When Ca2 Cd1 Ni1 O6 in P4/mmm, No. 123 (in the Ca2MnNiO6 lattice) is calculated with RPBE, the magnetic moment per atom is 0.08 μB per atom.
In experiments on unstrained FePt (P4/mmm), the net moment is 1.7 μB/atom. We ran LDA (VWN) on fct iron platinum (+1% (001) biaxial strain) and found that its magnetic moment per atom is 1.60 μB per atom.
Experiment gives MnPtSn (F-43m) a net moment of 1.14 μB/atom. When half-Heusler MnPtSn is calculated with PBE, the magnetic moment per atom is 1.19 μB per atom.
When S1 Se1 V1 in P-6m2, No. 187 is calculated with PBE+D3(BJ), the magnetic moment per atom is 0.23 μB per atom.
When Mn1 O6 Sr2 V1 in P4/mmm, No. 123 is calculated with PBE, the magnetic moment per atom is 0.28 μB per atom.
When a sheet of CoBr2 (+1.5% biaxial strain in its plane) is calculated with PBEsol, the magnetic moment per atom is 1.00 μB per atom.
When NiTiO3 (R-3) is measured, the saturation moment per atom is 0.446 μB (in a saturating field, 1.5 K, pulsed-field magnetisation). We ran PBEsol on ilmenite nickel(II) titanate in R-3, No. 148 and found that its magnetic moment per atom is 0.40 μB per atom.
We ran SCAN on S5 Ta1 V1 in Pm, No. 6 (at 0.5 GPa) and found that its magnetic moment per atom is 0.01 μB per atom.
When Nb2WVS8 in P3m1 is calculated with PBE+D3(BJ), the magnetic moment per atom is 0.08 μB per atom.
When Co3 Fe1 Ni3 Pd1 in P-4m2, No. 115 (uniaxially strained by -1.2% along [001]) is calculated with PBEsol, the magnetic moment per atom is 1.22 μB per atom.
We ran r2SCAN on Mn2FeO3 in P-3m1 and found that its magnetic moment per atom is 0.00 μB per atom.
When Ba1 Gd1 in Pm-3m, No. 221 (+1% (001) biaxial strain) is calculated with LDA, the magnetic moment per atom is 3.75 μB per atom.